Simulation summary

crystal	symmetry	case	method	remark	result	experimental value
Ag₂AuIn₂	Fmm2, no. 42	-	r2SCAN meta-GGA	-	V/N 20 Å3/atom	-
BaCo₄P₄Y	P4/mmm, no. 123	neutral N at an interstitial site, 40 atoms per supercell	DFT (PBEsol)	-	D(E) averaged from about 0.4 eV below to about 0.4 eV above EF 0.691 states/eV per atom; spin polarisation near the Fermi level 7.24 %; net spin magnetic moment per cell 3.138 μ_B; largest on-site spin moment 0.216 μ_B	-
Pd (palladium)	Fm3̄m, no. 225	substitutional Pt, 1 of 27 replaced	r2SCAN meta-GGA	-	ΔE_sub -0.1 eV	-
AlC₂MoTi₂	P6₃mc, no. 186	neutral vacant Al site, supercell size: 48 atoms, reference: pure elements	N12	doubtful: it includes the strain energy of another functional's geometry	energy of formation 3.3 eV	-
NbC	P-6m2	-	DFT (PBEsol)	-	calculated electronic band gap 0.0 eV	NbC (Fm-3m): band gap = 0 eV (a metal, no gap)
Al₃IrPtW₃	P3, no. 143	-	HSE06 hybrid DFT	-	calculated electronic band gap 0.0 eV	-
AsBa₂GePd₆	R3̄m, no. 166	(112̄0) surface plane, slab thickness = 6.7 Å	r2SCAN meta-GGA	-	surface energy 0.9 J/m2	-
N₄TaTi₄	I4/m, no. 87	(100) surface plane, slab thickness = 10.0 Å	HSE06 hybrid DFT	-	D(E) averaged from about 0.2 eV below to about 0.2 eV above EF 0.318 states/eV per atom	-
B2 AlDy	-	-	PBEsol+SOC	-	D(E) averaged from about 0.2 eV below to about 0.2 eV above EF 3.925 states/eV per atom; largest on-site spin moment 4.546 μ_B; maximum absolute site-resolved orbital moment m_orb 2.935 μ_B	-
Sc4PtCu2Al	R-3m	(11-20) surface, 4.6 Å film	HSE06 hybrid DFT	doubtful: it includes the strain energy of another functional's geometry	surface energy 1.4 J/m2	-
Br₃HgRb	C2/m, no. 12	(110) surface plane, slab thickness = 8.3 Å	HSE06 hybrid DFT	-	mean NN distance 2.777 Å; vertical distance between the film's topmost and bottommost nuclei 7.333 Å; shortest interatomic contact 2.518 Å	-
GaLa	Cmcm, no. 63	-	r²SCAN+SOC	-	V/N 25 Å3/atom	-
In5Ga2P5As2	Imm2	Si substituting for As (next to 4 In), 1 in 4	PBEsol+D3(BJ)	-	calculated largest eigenvalue gap in the neighborhood of the Fermi level 0.294 eV; calculated highest occupied to lowest unoccupied eigenvalue gap 0.000 eV	-
CdZn4SSe4	I-4m2	neutral Zn vacancy (next to 4 Se), 30-atom cell	r2SCAN meta-GGA	-	average outward breathing displacement of the defect's nearest neighbours -0.113 Å; greatest distance moved by any host atom 0.144 Å	-
CeNiZn	P6̄2m, no. 189	neutral vacant Ni site (9-fold site), 27 atoms per supercell	HSE06 hybrid DFT	-	D(E) averaged from about 0.4 eV below to about 0.4 eV above EF 0.837 states/eV per atom	-
AuInPd₂	P4/mmm, no. 123	neutral C at an interstitial site, 32 atoms per supercell	r2SCAN meta-GGA	-	D(E) averaged from about 0.4 eV below to about 0.4 eV above EF 0.323 states/eV per atom	-